zincblende zinc selenide (space group No. 216), +2% uniaxial strain along [111]
functional: PBEsol
unit-cell parameter a: 5.650 Å
calculated density: 5.317 g/cm³
average nearest-neighbor distance: 2.443 Å
shortest center-to-vertex distance in the Se coordination polyhedron: 2.443 Å
largest Se–ligand distance in the first coordination shell: 2.459 Å
average lateral strain: -0.468 %
experiment: unstrained ZnSe (F-43m): density = 5.26 g/cm³ (theoretical density); unstrained ZnSe (cubic, F-43m): a = 5.67 Å

Ge3Si (space group No. 156)
functional: r2SCAN
unit-cell parameter a: 3.948 Å
c: 6.522 Å
calculated density: 4.638 g/cm³
average nearest-neighbor distance: 2.418 Å
shortest center-to-vertex distance in the Ge coordination polyhedron: 2.412 Å
largest Ge–ligand distance in the first coordination shell: 2.467 Å

palladium (Pd) (space group No. 225), at 8 GPa
functional: PBEsol
unit-cell parameter a: 3.829 Å
calculated density: 12.59 g/cm³
average nearest-neighbor distance: 2.708 Å
shortest center-to-vertex distance in the Pd coordination polyhedron: 2.708 Å
largest Pd–ligand distance in the first coordination shell: 2.708 Å
volumetric change: -3.493 %
experiment: Pd (cubic, Fm-3m) at ambient pressure: density = 12 g/cm³ (293 K); Pd (fcc, Fm-3m) at ambient pressure: a = 3.89 Å

L12 scandium trialuminide
functional: PBEsol
unit-cell parameter a: 4.073 Å
calculated density: 3.095 g/cm³
average nearest-neighbor distance: 2.880 Å
shortest center-to-vertex distance in the Al coordination polyhedron: 2.880 Å
largest Al–ligand distance in the first coordination shell: 2.880 Å
experiment: a = 4.106 Å (L12), density = 3.032 g/cm³ (X-ray density)

AgInSn (space group No. 160)
functional: r2SCAN
unit-cell parameter a: 3.385 Å
c: 21.26 Å
calculated density: 8.062 g/cm³
average nearest-neighbor distance: 2.952 Å

Ti2CN (space group No. 166)
functional: PBEsol
unit-cell parameter a: 3.002 Å
c: 14.74 Å
calculated density: 5.272 g/cm³
average nearest-neighbor distance: 2.122 Å

cubic boron arsenide (space group No. 216), -1.2% biaxial strain in the (111) plane
functional: PBEsol
unit-cell parameter a: 4.741 Å
calculated density: 5.344 g/cm³
average nearest-neighbor distance: 2.049 Å
shortest center-to-vertex distance in the B coordination polyhedron: 2.049 Å
largest B–ligand distance in the first coordination shell: 2.065 Å
ε⊥ (normal to the (111) plane): 0.303 %
experiment: unstrained BAs (cubic, F-43m): a = 4.777 Å (298 K); unstrained BAs (zincblende, F-43m): density = 5.22 g/cm³ (300 K)

BaHgO2 (space group No. 166), -1% biaxial strain in the (0001) plane
functional: r2SCAN
unit-cell parameter a: 4.081 Å
c: 19.63 Å
calculated density: 6.508 g/cm³
average nearest-neighbor distance: 2.158 Å
shortest center-to-vertex distance in the O coordination polyhedron: 1.982 Å
largest O–ligand distance in the first coordination shell: 1.982 Å
experiment: unstrained BaHgO2 (R-3m): a = 4.099, c = 19.355 Å (powder, diffraction)

perovskite potassium zinc fluoride, at 6 GPa
functional: r2SCAN
unit-cell parameter a: 3.971 Å
calculated density: 4.282 g/cm³
average nearest-neighbor distance: 2.150 Å
shortest center-to-vertex distance in the F coordination polyhedron: 1.986 Å
largest F–ligand distance in the first coordination shell: 1.986 Å
volumetric change: -5.740 %
experiment: KZnF3 (Pm-3m) at ambient pressure: a = 4.05 Å; KZnF3 (perovskite, Pm-3m) at ambient pressure: density = 4.02 g/cm³

fcc aluminum, at 2.5 GPa
functional: PBEsol
unit-cell parameter a: 3.976 Å
calculated density: 2.852 g/cm³
average nearest-neighbor distance: 2.811 Å
shortest center-to-vertex distance in the Al coordination polyhedron: 2.811 Å
largest Al–ligand distance in the first coordination shell: 2.811 Å
volumetric change: -2.781 %
experiment: Al (Fm-3m) at ambient pressure: a = 4.05 Å (99.5% purity), density = 2.7 g/cm³ (cast)

TaWC (space group No. 156)
functional: PBEsol
unit-cell parameter a: 3.073 Å
c: 4.741 Å
calculated density: 16.14 g/cm³
average nearest-neighbor distance: 2.133 Å

LaAgSb2 (space group No. 129), at 8 GPa
functional: PBEsol
unit-cell parameter a: 4.282 Å
c: 10.13 Å
calculated density: 8.764 g/cm³
average nearest-neighbor distance: 2.938 Å
shortest center-to-vertex distance in the Ag coordination polyhedron: 2.794 Å
largest Ag–ligand distance in the first coordination shell: 3.028 Å
experiment: LaAgSb2 (tetragonal ZrCuSi2-type, P4/nmm) at ambient pressure: a = 4.391, c = 10.848 Å (powder XRD)